Calculated properties

Formula & Symmetry & System & Functional & Remark & Result & lab value \\
\hline
Rb$_{3}$SbF$_{6}$ & P2$_{1}$/c, no. 14 & gap: G0W0 & the Bethe-Salpeter equation (on r2SCAN's bands) & - & BSE binding energy of the lowest singlet exciton 1.971 eV; energy of the first bright exciton relative to the lowest singlet exciton 0.000 meV; energy spacing from the lowest singlet exciton (S$_{1}$) to the first nondark one 0.000 meV; total oscillator strength of the first bright excitonic transition 0.74 per nm³; oscillator strength of the first bright exciton along its strongest polarization direction 2.2 per nm³; exciton singlet–triplet splitting 1430.7 meV & - \\
molybdic oxide & P2$_{1}$, no. 4 & - & r²SCAN & - & modulus of elasticity in shear 43.5 GPa; modulus of elasticity 90.9 GPa & - \\
BaPrAuS3 & Cmcm & - & r2SCAN+rVV10 & - & mean atomic volume 25.2 Å3/atom & - \\
SnPdS & P2$_{1}$3, no. 198 & temperature: 300 & r2SCAN+rVV10 & - & phonon thermal conductivity along the c axis at 300 K from r2SCAN Boltzmann transport calculations 14.29 W/m·K & - \\
Sc$_{2}$AsTe (10$\bar{1}$2) & P6$_{3}$/mmc, no. 194 & - & r2SCAN+rVV10 & - & surface formation energy 1.18 J m⁻² & - \\
Nb$_{5}$Li$_{3}$O$_{14}$ & R3, no. 146 & - & HSE & - & ion-clamped dielectric constant 4.58; wavenumber of the lowest optical phonon at the Γ point 86 1/cm; maximum phonon frequency ω$_{max}$ at Γ (with NAC) 954 1/cm & - \\
VTiC$_{2}$ & R$\bar{3}$m, no. 166 & - & GGA-PBEsol & - & volumetric mass density 5.51 g cm⁻³; E$_{compound}$ − E$_{competing}$ phases 20 meV/atom; density of states at the Fermi level 0.39 per eV per atom & - \\
ZnGeTeO$_{6}$ (0001) & P312, no. 149 & - & r²SCAN & - & surface formation energy 0.60 J m⁻² & - \\
ordered Zr$_{0.8}$Ti$_{0.2}$N & I4/m, no. 87 & - & r²SCAN & - & theoretical electronic band gap 0.00 eV & - \\
Ra2Ba4Er3Pa3O18 & C2/m & - & r2SCAN+rVV10 & - & mean atomic volume 16.6 Å3/atom & - \\
FeMnSi$_{2}$ & P2$_{1}$, no. 4 & - & r²SCAN & - & volumetric mass density 6.11 g cm⁻³; E$_{compound}$ − E$_{competing}$ phases 36 meV/atom; cohesive energy per atom 4.60 eV per atom; density of states at the Fermi level 0.48 per eV per atom & - \\
LiGaO2 & Pmc21 & - & HSE & - & theoretical direct band gap 4.94 eV; volumetric mass density 4.23 g cm⁻³; E$_{compound}$ − E$_{competing}$ phases 8 meV/atom & LiGaO2 (Pna21): band gap 5.6 eV (powder, optical band gap); LiGaO2 (orthorhombic, class 2mm, Pna21): density 4.19 g/cm³ \\
ZrHfCaN$_{3}$ & P3m1, no. 156 & - & r2SCAN, for the best-conducting or the mean polarisation & - & E$_{pl}$ of the lowest plasmon mode (best-conducting or average polarization) 1.82 eV & - \\
LiZn2GeO3N & Pmn21 & - & HSE & - & mean atomic volume 11.6 Å3/atom & - \\
caesium telluride & P$\bar{3}$m1, no. 164 & - & HSE06+D3 & - & formation energy from the elements -1.08 eV per atom & Cs2Te (Pnma): formation enthalpy -361.42 kJ/mol, or -1.2486 eV/atom (solution calorimetry) \\
SrKP & P4/nmm, no. 129 & - & DD-RSH-CAM with spin-orbit coupling & - & theoretical electronic band gap 2.27 eV & - \\
sodium lutetium fluoride & P3, no. 143 & - & r2SCAN, of the electrons alone, at long wavelengths & - & linear birefringence 0.025; index of refraction 1.523 & - \\
BiHf & P4/nmm, no. 129 & - & r2SCAN+D4 & - & modulus of elasticity in shear 21 GPa; modulus of elasticity 54 GPa & - \\
alpha-sodium trioxovanadate(V) & C2/c, no. 15 & - & HSE & - & theoretical electronic band gap 4.84 eV & band gap 3.1 eV (powder, 295 K, diffuse reflectance) \\
CdAu$_{2}$Pd$_{3}$ & P4/nmm, no. 129 & - & r²SCAN & - & net magnetization 0.00 Bohr magnetons per atom & - \\
Y2O2Te & I4/mmm & - & r²SCAN & - & mean atomic volume 19.2 Å3/atom & - \\
SnGe$_{2}$I$_{6}$ & R$\bar{3}$, no. 148 & carriers: holes & HSE & - & minimum vertical separation between the two highest valence bands near the VBM (HSE06) 0.28 eV & - \\
AgDyBaTe$_{3}$ & Cmcm, no. 63 & - & r2SCAN+rVV10 & 4f moments left out & net magnetization 0.00 Bohr magnetons per atom & - \\
NaLiBrCl & R3m & - & r²SCAN & - & mean atomic volume 21.4 Å3/atom & - \\
NbTlI$_{3}$Br$_{2}$Cl & P1, no. 1 & - & G0W0 from r2SCAN (with r2SCAN's spin-orbit coupling added) & - & theoretical lowest direct G₀W₀ quasiparticle gap including SOC 1.93 eV; theoretical ΔE$_{g}$ (direct minus fundamental, SOC-corrected G0W0) 0.00 eV & - \\
ordered CdTe$_{0.875}$Se$_{0.125}$ (331) & F$\bar{4}$3m, no. 216 & - & r2SCAN+rVV10 & - & surface formation energy 0.47 J m⁻² & - \\
AlGeO$_{2}$N (201) & Cc, no. 9 & - & r²SCAN & may be polar & surface formation energy 2.01 J m⁻² & - \\
MgSiB$_{2}$O$_{6}$ & R$\bar{3}$, no. 148 & - & HSE06+D3 & - & mean atomic volume 8.0 Å3/atom & - \\
nickelskutterudite (NiAs$_{3}$) & Im$\bar{3}$, no. 204 & - & r²SCAN & - & formation energy from the elements -0.19 eV per atom & - \\
CuTi3S6 & R-3 & (2-1-16) surface & r²SCAN & - & surface formation energy 0.37 J m⁻² & - \\
ordered K$_{0.5}$Na$_{0.5}$O & P6$_{3}$/mmc, no. 194 & - & B3LYP & - & mean atomic volume 15.8 Å3/atom & - \\
Mg4Ta2WO12 & R-3 & - & r²SCAN & - & net magnetization 0.00 Bohr magnetons per atom & - \\